compound, space group, system, functional, remark, result, expt.
barium iron tantalate, #123, -, rev-vdW-DF2+U, not the ground state, net moment 0.50 μB per atom, -
ordered Cd0.25Mg0.25Hg0.5S0.25Te0.75, #39, -, DFT-HSE06, doubtful: it includes the strain energy of another functional's geometry, energy relative to the Pm order -0.269 meV/atom, -
AlB3N2P2, #156, -, MS2, doubtful: it includes the strain energy of another functional's geometry, energy of formation -0.18 eV per atom, -
Pd3Ni, #15, -, DFT-r2SCAN, -, net moment 0.50 μB per atom, -
CdFePBr, -, nanosheet, DFT-PBE, not the ground state, density of states within about 0.2 eV of the Fermi level 0.409 states/eV per atom; spin polarisation near the Fermi level -51.27 %; largest spin moment on one atom 2.648 μB, -
wurtzite Si0.5Ge0.5, -, -1.2% axial strain in the [11-20] direction, DFT-PBEsol, -, mean transverse strain 0.218 %, -
ordered Ge0.5Si0.5O2, #20, +2% axial strain in the [001] direction, PET-OMAD-S (machine-learned potential), -, "energy relative to the unstrained cell 0.661 meV/atom; uniaxial stress, positive in tension 0.754 GPa", -
ordered In0.2Ga0.8Sb, #119, -, PET-OMAD-S+D3(BJ) (machine-learned potential), -, volume 28.6 Å³ per atom, -
hafnium nitride, #194, "+3.6% [0001] uniaxial strain, lateral dimensions fixed", DFT-PBEsol, -, lowest optical phonon at the zone centre (negative if imaginary) 117.8 cm⁻¹, -
Nb4VN5, #139, -, MACE-MPA-0 (machine-learned potential), -, volume 10.6 Å³ per atom, -
AsTaO4, Cmmm, -, DFT-PBEsol, -, computed smallest direct gap 1.076 eV, -
ordered Sc0.5Al0.5BN2, #6, -3% axial strain in the [001] direction, r2SCAN0, -, computed band gap 4.36 eV, -
AuAg2PdIn, #160, "(0001) biaxial strain, ε = -1.2%", r2SCAN+rVV10, -, density of states within about 0.2 eV of the Fermi level 0.290 states/eV per atom, -
ordered Cd0.5Zn0.5S0.75Se0.25, #156, -, GLLB-SC, -, mean electron mass 0.17 electron masses, -
rutile vanadium dioxide, -, -, PBE+U, -, largest spin moment on one atom 1.172 μB, -
TiGeSi4N8, #6, -, PET-MAD-S 1.6 (machine-learned potential), -, shear modulus (Hill average) 85.13 GPa; Young's modulus (Hill average) 224.6 GPa; Poisson's ratio (Hill average) 0.319; longitudinal speed of sound in a polycrystal 9.391 km/s; transverse speed of sound in a polycrystal 4.841 km/s; elastic Debye temperature 720.0 K, -
bismuth bromide, #14, -, HSE06@PBE, -, computed band gap 3.43 eV, -
Hf3ZrC4, Cmmm, +3% uniaxial strain along [100], DFT-PBEsol, -, volume 12.6 Å³ per atom, -
CrMoN2, P-3m1, -1.2% biaxial strain in the (0001) plane, DFT-PBE, doubtful, strain normal to the (0001) plane 0.633 %, -
CaAl2SnO6, #155, pressure: 10 GPa, DFT-r2SCAN, doubtful, hole mass (harmonic mean over directions) 1.872 m_e, -
zinc aluminum selenide, #227, -, PET-OMAD-S (machine-learned potential), -, longitudinal speed of sound in a polycrystal 4.953 km/s; transverse speed of sound in a polycrystal 2.725 km/s; elastic Debye temperature 327.9 K, -
Sr2TiSnO6, #87, pressure: 4 GPa, DFT-PBE, -, lowest optical phonon at the zone centre (negative if imaginary) -39.42 cm⁻¹; mean electronic relative permittivity 4.945; long-wavelength refractive index (mean over directions) 2.224; birefringence (extraordinary less ordinary index) 0.019, -
rocksalt scandium arsenide, #225, -, WC, -, "density of states within about 0.2 eV of the Fermi level 0.138 states/eV per atom; Drude plasma energy (mean over directions) 2.918 eV; resistivity times mean free path, ρλ (mean over directions) 41.13 10⁻¹⁶ Ω m²", -
alpha-tin, -, -, DFT-r2SCAN, -, volume 35.4 Å³ per atom, volume = 34.19 Å³/atom (diffraction)